Computed values

Calculations on ordered Sn0.5Ge0.25Si0.25 (R-3m) with PET-OMat-S (machine-learned potential) yield an isotropic shear modulus μ (Hill approximation) of 25.82 GPa, an E_VRH of 65.32 GPa, a single-crystal elastic constant C11 of 81.01 GPa, a single-crystal elastic constant C12 of 28.37 GPa, a single-crystal elastic constant C13 of 25.44 GPa and a single-crystal elastic constant C33 of 96.72 GPa.
Calculations on chalcopyrite As2CdSn (I-42d) ((110) in-plane biaxial strain of -0.75%) with mTASK yield a calculated band gap of 0.45 eV. As measured, unstrained As2CdSn (I-42d) has a band gap of 0.26 eV.